DFT results

compound; space group; system; method; result; experiment
GeSi2O6; No. 21; uniaxially strained by +0.8% along [001]; GGA-PBEsol; "a-axis length 5.157 Å; b-axis lattice constant 9.046 Å; c-axis lattice parameter 5.740 Å; crystal density 2.788 g/cm³; mean nearest-neighbour distance 1.641 Å; average transverse strain -0.354 %"; -
Pr6Fe16Ge7; Fm-3m; -; GGA-PBE; a-axis length 12.43 Å; -
18H-carborundum; -; biaxial ε_∥ = +1%, (11-20) plane; GGA-PBEsol; "a-axis length 3.101 Å; c-axis lattice parameter 45.81 Å; crystal density 3.163 g/cm³; mean nearest-neighbour distance 1.892 Å; shortest Si–neighbor distance in the first coordination shell 1.891 Å; longest Si bond length in the first coordination shell 1.911 Å"; "unstrained SiC (19H, P3m1): a = 3.08, c = 47.85 Å; unstrained SiC (6H, P63mc): density 3.217 g/cm³ (X-ray)"
Cu3In2AlO6; No. 12; -; GGA-PBEsol; "a-axis length 14.88 Å; b-axis lattice constant 3.127 Å; c-axis lattice parameter 6.751 Å; crystal density 6.073 g/cm³; mean nearest-neighbour distance 1.904 Å; cell angle beta (conventional cell) 109.0 degrees"; -
GeBiSbTe4; -; sheet; GGA-PBE; "a-axis length 4.323 Å; b-axis lattice constant 7.504 Å; mean nearest-neighbour distance 3.005 Å; z_max − z_min of the atomic positions 11.00 Å; shortest Te–neighbor distance in the first coordination shell 2.970 Å; longest Te bond length in the first coordination shell 3.260 Å"; -
In3Al3P4As2; No. 8; biaxial ε_∥ = +1.6%, (010) plane; GGA-PBEsol; "a-axis length 15.27 Å; b-axis lattice constant 4.012 Å; c-axis lattice parameter 9.815 Å; crystal density 4.014 g/cm³; mean nearest-neighbour distance 2.445 Å; shortest P–neighbor distance in the first coordination shell 2.381 Å"; -
Ca3MnReO7; No. 107; -; GGA-PBEsol; "a-axis length 3.804 Å; c-axis lattice parameter 19.63 Å; crystal density 5.534 g/cm³; mean nearest-neighbour distance 2.011 Å"; -
TaWSe4; P-6m2; -; rev-vdW-DF2; "a-axis length 3.376 Å; c-axis lattice parameter 12.97 Å; crystal density 8.831 g/cm³; mean nearest-neighbour distance 2.575 Å; shortest Ta–neighbor distance in the first coordination shell 2.591 Å; longest Ta bond length in the first coordination shell 2.591 Å"; W0.50Ta0.50Se2 (alloy, CdCl2 type, R-3m): density 8.999 g/cm³ (powder, X-ray density)
MnP-type iron(III) phosphide; -; biaxial ε_∥ = -0.5%, (001) plane; GGA-PBE; "a-axis length 5.133 Å; b-axis lattice constant 3.034 Å; c-axis lattice parameter 5.790 Å; crystal density 6.396 g/cm³; mean nearest-neighbour distance 2.224 Å; shortest P–neighbor distance in the first coordination shell 2.224 Å"; "FeP (orthorhombic MnP-type, Pnma): a = 5.197, b = 3.099, c = 5.794 Å (300 K, Pnma setting, diffraction, on the paper's own axes); unstrained FeP (orthorhombic, Pnma): density 6.07 g/cm³"
β-antimony tritelluride; -; external pressure of 2 GPa; PBE+D3(BJ); "a-axis length 14.94 Å; b-axis lattice constant 4.194 Å; c-axis lattice parameter 9.357 Å; crystal density 7.111 g/cm³; mean nearest-neighbour distance 2.893 Å"; Sb2Te3 (rhombohedral, R-3m) at ambient pressure: density 6.5 g/cm³
FeCo2Ga; No. 65; -; GGA-PBEsol; "a-axis length 5.616 Å; b-axis lattice constant 11.32 Å; c-axis lattice parameter 2.871 Å; crystal density 8.864 g/cm³; mean nearest-neighbour distance 2.435 Å; shortest Fe–neighbor distance in the first coordination shell 2.423 Å"; -
MoSSe; No. 8; -; PBE+D3(BJ); "a-axis length 25.51 Å; b-axis lattice constant 3.212 Å; c-axis lattice parameter 5.559 Å; crystal density 6.182 g/cm³; mean nearest-neighbour distance 2.441 Å; cell angle beta (conventional cell) 102.5 degrees"; -
ordered Si0.5Ge2.5N4; No. 6; biaxial ε_∥ = -1.2%, (001) plane; GGA-PBEsol; "a-axis length 7.911 Å; b-axis lattice constant 3.030 Å; c-axis lattice parameter 8.060 Å; crystal density 4.961 g/cm³; mean nearest-neighbour distance 1.807 Å; shortest Si–neighbor distance in the first coordination shell 1.742 Å"; -
Na2CaZrO4; C2/m; -; GGA-PBEsol; "a-axis length 11.07 Å; b-axis lattice constant 3.272 Å; c-axis lattice parameter 5.775 Å; crystal density 3.895 g/cm³; mean nearest-neighbour distance 2.206 Å"; -
HfTi2TaSi8; Pm; -; r²SCAN; "a-axis length 7.135 Å; b-axis lattice constant 3.596 Å; c-axis lattice parameter 7.175 Å; crystal density 6.330 g/cm³; mean nearest-neighbour distance 2.510 Å; cell angle beta (conventional cell) 104.4 degrees"; -
Ir2Pd; No. 139; biaxial ε_∥ = -1.6%, (001) plane; GGA-PBEsol; "a-axis length 2.677 Å; c-axis lattice parameter 11.75 Å; crystal density 19.36 g/cm³; mean nearest-neighbour distance 2.651 Å; shortest Pd–neighbor distance in the first coordination shell 2.677 Å; longest Pd bond length in the first coordination shell 2.767 Å"; -
MnFeCoNi; No. 10; biaxial ε_∥ = -2.25%, (001) plane; GGA-PBE; "a-axis length 4.262 Å; b-axis lattice constant 2.417 Å; c-axis lattice parameter 4.380 Å; crystal density 8.924 g/cm³; mean nearest-neighbour distance 2.417 Å; shortest Mn–neighbor distance in the first coordination shell 2.417 Å"; -
Sn2GeSeTe2; No. 164; -; GGA-PBEsol; "a-axis length 4.254 Å; c-axis lattice parameter 10.58 Å; crystal density 6.453 g/cm³; mean nearest-neighbour distance 2.975 Å; shortest Ge–neighbor distance in the first coordination shell 2.968 Å; longest Ge bond length in the first coordination shell 2.968 Å"; -
MoRu; No. 187; -; GGA-PBEsol; "a-axis length 2.738 Å; c-axis lattice parameter 4.400 Å; crystal density 11.45 g/cm³; mean nearest-neighbour distance 2.709 Å"; -
FeCoSeTe; No. 25; -; rev-vdW-DF2; "a-axis length 3.715 Å; b-axis lattice constant 3.723 Å; c-axis lattice parameter 5.656 Å; crystal density 6.822 g/cm³; mean nearest-neighbour distance 2.334 Å; shortest Te–neighbor distance in the first coordination shell 2.465 Å"; -
WVO4; No. 14; FM spin arrangement; GGA-PBE; "a-axis length 5.570 Å; b-axis lattice constant 4.731 Å; c-axis lattice parameter 5.609 Å; crystal density 7.503 g/cm³; mean nearest-neighbour distance 1.969 Å; cell angle beta (conventional cell) 116.5 degrees"; -
CoNi3Si8; C2/m; +1% uniaxial strain along [010]; GGA-PBEsol; "a-axis length 12.55 Å; b-axis lattice constant 3.831 Å; c-axis lattice parameter 6.522 Å; crystal density 4.952 g/cm³; mean nearest-neighbour distance 2.302 Å; shortest Ni–neighbor distance in the first coordination shell 2.302 Å"; -
Pb2Si; No. 44; uniaxially strained by +1.5% along [100]; r²SCAN; "a-axis length 4.569 Å; b-axis lattice constant 13.65 Å; c-axis lattice parameter 6.494 Å; crystal density 7.256 g/cm³; mean nearest-neighbour distance 2.740 Å; shortest Pb–neighbor distance in the first coordination shell 2.690 Å"; -
SrCaIr3O8; No. 160; -; GGA-PBEsol; "a-axis length 6.300 Å; c-axis lattice parameter 15.15 Å; crystal density 7.960 g/cm³; mean nearest-neighbour distance 2.057 Å"; -
AlB3N4; No. 25; -; PBE+D3(BJ); "a-axis length 2.638 Å; b-axis lattice constant 6.663 Å; c-axis lattice parameter 4.706 Å; crystal density 2.317 g/cm³; mean nearest-neighbour distance 1.499 Å; shortest B–neighbor distance in the first coordination shell 1.366 Å"; -
ordered Ge0.5Si0.5SSe; No. 5; -; LDA; "a-axis length 7.781 Å; b-axis lattice constant 9.157 Å; c-axis lattice parameter 5.432 Å; crystal density 3.847 g/cm³; mean nearest-neighbour distance 2.196 Å; cell angle beta (conventional cell) 133.9 degrees"; -
AgCu5Sn2; Pmm2; -0.8% biaxial strain in the (001) plane; r²SCAN; "a-axis length 4.295 Å; crystal density 9.283 g/cm³; mean nearest-neighbour distance 2.641 Å; ε_zz (z normal to the (001) plane) 1.013 %"; -
Rh5CoNiB3; No. 8; -; GGA-PBE; "a-axis length 12.85 Å; b-axis lattice constant 7.505 Å; c-axis lattice parameter 4.602 Å; cell angle beta (conventional cell) 90.10 degrees"; -
ordered W0.125Mo0.875N; No. 10; uniaxially strained by +1% along [100]; GGA-PBE; "a-axis length 5.007 Å; b-axis lattice constant 2.849 Å; c-axis lattice parameter 11.42 Å; crystal density 9.865 g/cm³; mean nearest-neighbour distance 2.169 Å; shortest N–neighbor distance in the first coordination shell 2.150 Å"; -
ScBP2; No. 164; external pressure of 2.5 GPa; r²SCAN; "a-axis length 3.272 Å; c-axis lattice parameter 12.77 Å; crystal density 3.302 g/cm³; mean nearest-neighbour distance 2.239 Å; shortest B–neighbor distance in the first coordination shell 1.983 Å; longest B bond length in the first coordination shell 1.983 Å"; -
HfZr5N6; Pmmm; -; GGA-PBEsol; "a-axis length 3.211 Å; b-axis lattice constant 4.544 Å; c-axis lattice parameter 9.646 Å; crystal density 8.478 g/cm³; mean nearest-neighbour distance 2.262 Å; shortest Zr–neighbor distance in the first coordination shell 2.268 Å"; -
ordered Ge0.5Si0.5O2; No. 5; biaxial ε_∥ = +1.5%, (001) plane; GGA-PBE; "a-axis length 5.246 Å; b-axis lattice constant 8.934 Å; c-axis lattice parameter 8.499 Å; crystal density 2.749 g/cm³; mean nearest-neighbour distance 1.665 Å; shortest Ge–neighbor distance in the first coordination shell 1.755 Å"; -